DFT results

[MACE-MPA-0 (machine-learned potential)] SrLa2AlC (P4/mmm): lowest Γ-point phonon frequency excluding acoustic modes (imaginary reported as negative) = -73.97 cm-1
[HSE03] Cu2AgZn (P4/mmm): lowest Γ-point phonon frequency excluding acoustic modes (imaginary reported as negative) = 117.6 cm-1
[DFT-LDA] 1T-PdSe2, sheared by +2.25% between the [0001] and [1-100] axes: lowest Γ-point phonon frequency excluding acoustic modes (imaginary reported as negative) = 118.8 cm-1
[PET-OMat-S (machine-learned potential)] Ruddlesden-Popper Sr3Fe2O6 (I4/mmm), sheared by +3% between the [001] and [110] axes (remark: not the ground state): lowest Γ-point phonon frequency excluding acoustic modes (imaginary reported as negative) = 75.84 cm-1
[r2SCAN meta-GGA] YScO4 (Cm), -1% biaxial strain in the (010) plane: lowest Γ-point phonon frequency excluding acoustic modes (imaginary reported as negative) = 168.5 cm-1, mean high-frequency relative permittivity = 4.203, directionally averaged long-wavelength refractive index = 2.050
[SevenNet-l3i5 (machine-learned potential)] Si3Ge5 (Pmm2): lowest Γ-point phonon frequency excluding acoustic modes (imaginary reported as negative) = 79.88 cm-1
[GGA-PBEsol] Hg4S2SeTe (R3m): lowest Γ-point phonon frequency excluding acoustic modes (imaginary reported as negative) = 16.32 cm-1
[r2SCAN meta-GGA] BeMgSi2As4 (I-42m), lattice fixed to that of BeMgGe2As4: lowest Γ-point phonon frequency excluding acoustic modes (imaginary reported as negative) = 103.6 cm-1
[HSE06 hybrid DFT] Mg2Pd2Al (Immm), +1% uniaxial strain along [001]: lowest Γ-point phonon frequency excluding acoustic modes (imaginary reported as negative) = 76.84 cm-1
[HSE06 hybrid DFT] LiScTe2 (P-3m1): lowest Γ-point phonon frequency excluding acoustic modes (imaginary reported as negative) = 96.76 cm-1
[PET-MAD-S 1.6 (machine-learned potential)] SrMgAg2In2 (P-3m1): lowest Γ-point phonon frequency excluding acoustic modes (imaginary reported as negative) = 44.78 cm-1
[PET-MAD-S 1.6 (machine-learned potential)] Ta8CuRuRh2 (I4/mmm), on the lattice of Zr8CuRuRh2: lowest Γ-point phonon frequency excluding acoustic modes (imaginary reported as negative) = -84.76 cm-1
[GGA-PBEsol] Cd2HgTe3 (Cmc21): lowest Γ-point phonon frequency excluding acoustic modes (imaginary reported as negative) = 22.37 cm-1, average lattice thermal conductivity at 300 K = 1.620 W/m-K, κl,avg (300 K, no isotope scattering) = 1.626 W/m-K
[PET-MAD-S 1.6 (machine-learned potential)] Rb2ZnF6 (Fm-3m), lattice fixed to that of Rb2HgF6: lowest Γ-point phonon frequency excluding acoustic modes (imaginary reported as negative) = 60.97 cm-1
[rev-vdW-DF2] α-MoTe2, uniaxial [11-20] strain of +1%: lowest Γ-point phonon frequency excluding acoustic modes (imaginary reported as negative) = 24.63 cm-1, average lattice thermal conductivity at 300 K = 15.78 W/m-K, 300 K lattice thermal conductivity (LTC) transverse to the c axis = 22.54 W/m-K, κl,avg (300 K, no isotope scattering) = 16.78 W/m-K [measured: unstrained MoTe2 (P63/mmc): thermal conductivity 19 W/(m K) (single crystal, in the basal plane, 300 K, beam-offset TDTR)]
[LDA+SOC] CaO2 (Cmcm): lowest Γ-point phonon frequency excluding acoustic modes (imaginary reported as negative) = -37.19 cm-1